Q: What does DFT-r2SCAN give for CuZn2GaTe4 [I-42m] (-0.8% biaxial strain in the (100) plane)?
A: The wavenumber of the lowest-lying optical phonon at the Brillouin zone centre (negative if imaginary) is 57.81 cm-1.

Q: What does DFT-PBEsol give for Na2InAlSe4 [I-4]?
A: The ΔHf is -0.9 eV per atom.

Task: estimate the DFT-r2SCAN result for orthorhombic MoZr2TaP4 [Pmm2].
Answer: mean atomic volume 17 Å3/atom

Q: What does DFT-PBEsol give for rhombohedral ordered In0.2Al0.8As0.4P0.6 [R3m]?
A: The wavenumber of the lowest-lying optical phonon at the Brillouin zone centre (negative if imaginary) is 46.96 cm-1.

Q: What does DFT-PBEsol give for tetragonal NiRuLaP2 [I-4m2]?
A: The wavenumber of the lowest-lying optical phonon at the Brillouin zone centre (negative if imaginary) is 99.23 cm-1, the phonon resistivity ρph perpendicular to c at T = 300 K is 104.1 uOhm cm, the phonon-limited resistivity along the c axis at 300 K is 177.2 uOhm cm, the electron-phonon coupling strength λ is 0.882 and the electron mean free path at 300 K is 1.642 nm.

Task: estimate the HSEsol result for monoclinic ordered CoPSe0.5S0.5 [P21] (remark: doubtful).
Answer: hole conductivity effective mass (directional harmonic mean) 0.320 m0

Experiment gives InP (F-43m) a volume of 25.41 Å³/atom (diffraction).
Q: What does DFT-PBEsol give for WZ InP?
A: The mean atomic volume is 25 Å3/atom.

Q: What does DFT-PBEsol give for LuTaSe4 [P2/c]?
A: The transverse wave speed cT in a polycrystalline solid is 1.528 km s⁻¹ and the Debye temperature derived from elastic moduli is 179.0 K.

Task: estimate the evGW0@r²SCAN result for tetragonal ordered Sn0.25Si0.75 [P-4m2] (+3% uniaxial strain along [100]).
Answer: calculated lowest direct band-gap energy E_dir 0.703 eV

Q: What does DFT-PBEsol give for orthorhombic ordered Ga1.5Al0.5NAs [Cmm2]?
A: The electronic density of states near the Fermi level (within about 0.2 eV) is 0.177 states/eV per atom.

Q: What does r²SCAN-L give for HfZrBr8 [P2] (remark: doubtful: it includes the strain energy of another functional's geometry)?
A: The ΔHf is -1.7 eV per atom.

Task: estimate the DFT-r2SCAN result for orthorhombic CuVNb2 [Ama2].
Answer: ρ 8.049 g/cc, ⟨dNN⟩ 2.554 Å, a-axis length 5.035 Å, b-axis length 7.030 Å, lattice parameter c 7.001 Å and mean distance d_avg of the 12 nearest atoms from the Cu site 2.787 Å

Q: What does PET-MAD-S 1.6 (machine-learned potential) give for Sr2CuZn [R3m] (+3.6% uniaxial strain along [11-20]) (remark: without LO-TO splitting)?
A: The top zone-centre optical mode is 167 cm-1.

Task: estimate the r²SCAN+D3(BJ) result for rhombohedral Bi4Se3 [R-3m].
Answer: a-axis length 4.260 Å, lattice parameter c 82.39 Å, ρ 8.254 g/cc and ⟨dNN⟩ 2.940 Å

Task: estimate the DFT-HSE06 result for monoclinic LiC2O2 [C2/m] (-1% biaxial strain in the (010) plane).
Answer: calculated E_gap 3.7 eV

In the lab, unstrained ZnGeN2 (Pna21) shows a volume of 11.40 Å³/atom (diffraction).
Task: estimate the DFT-PBEsol result for orthorhombic ZnGeN2 [Pna21] (+1% uniaxial strain along [100]).
Answer: mean atomic volume 11 Å3/atom